Calculations on AlBiHfPt2Zr (I-4, no. 82) with DFT-r2SCAN yield a volume of 21.2 Å³ per atom.
Calculations on Ge4SSe4Sn (Cm, no. 8) with DFT-PBEsol yield a volume of 22.3 Å³ per atom.
Calculations on Sr2Ni4Mg5Zn (Cmmm) with BLYP yield a volume of 20.9 Å³ per atom.
Calculations on Cs2SnBr4I2 (I4/mmm) with DFT-r2SCAN yield a volume of 40.1 Å³ per atom.
Calculations on SrLaBiZrO6 (R3) with DFT-r2SCAN yield a volume of 16.0 Å³ per atom.
Experiment gives YAuGe (P63mc) a volume of 20.52 Å³/atom (diffraction). With DFT-HSE06, we obtain for YAuGe (Cmc21) a volume of 20.8 Å³ per atom.
With DFT-HSE06, we obtain for the Nb-Fe compound Nb5Fe (C2/m, no. 12) a volume of 17.1 Å³ per atom.
Calculations on the Ir-Rh-Pt compound Ir2Rh3Pt2 (C2/m, no. 12) with DFT-r2SCAN yield a volume of 14.3 Å³ per atom.
With PET-OMat-S (machine-learned potential), we obtain for FeCo2Pt5Ni2 (P2/m) a volume of 13.3 Å³ per atom.
With DFT-r2SCAN, we obtain for AlCu2GaPd2Zr2 (P-4m2, no. 115) a volume of 15.8 Å³ per atom.
With MACE-MPA-0 (machine-learned potential), we obtain for ScGa2AlO6 (scandium gallium aluminum oxide) (C2/c, no. 15) a volume of 11.1 Å³ per atom.
With PET-MAD-S 1.6 (machine-learned potential), we obtain for Pb2SnSeTe2 (P3m1) a volume of 32.5 Å³ per atom.
With r2SCAN+SOC, we obtain for ScRu2P2 (scandium ruthenium phosphide) (I4/mmm, no. 139) a volume of 14.7 Å³ per atom.
Calculations on MnPt4Fe5 (P4/m) with DFT-PBEsol yield a volume of 13.3 Å³ per atom.
Calculations on Y2ScGaC2O2 (P2/m) with SevenNet-0 (machine-learned potential) yield a volume of 15.0 Å³ per atom.
With DFT (LDA), we obtain for ScAgSe2 (scandium silver selenide) (P212121, no. 19) a volume of 20.5 Å³ per atom.
Calculations on NaLaSe2 (sodium lanthanum selenide) (R-3m, no. 166) with DFT-r2SCAN yield a volume of 28.6 Å³ per atom.
With PET-OMat-S (machine-learned potential), we obtain for potassium manganese chloride (P4/mbm, no. 127) (remark: not the ground state) a volume of 25.4 Å³ per atom.
Calculations on the Ca-Mg-Zn-In compound Ca4Mg6Zn3In (P1, no. 1) with PET-MAD-S 1.6 (machine-learned potential) yield a volume of 25.0 Å³ per atom.
With EAM (force field), we obtain for Ag4Cu3 (I4/mmm) a volume of 15.2 Å³ per atom.
Calculations on Ba8Pd4STe3 (C2/m, no. 12) with PET-OMAD-S+D3(BJ) (machine-learned potential) yield a volume of 34.9 Å³ per atom.
With PET-MAD-S 1.6 (machine-learned potential), we obtain for SrMgAlSi3 (strontium magnesium aluminum silicide) (P3m1, no. 156) a volume of 20.2 Å³ per atom.
With DFT-PBEsol, we obtain for Mn10FeCoNi8 (I4/m) a volume of 11.7 Å³ per atom.
Calculations on HfV2Ag2 (Cmcm) with DFT-HSE06 yield a volume of 17.0 Å³ per atom.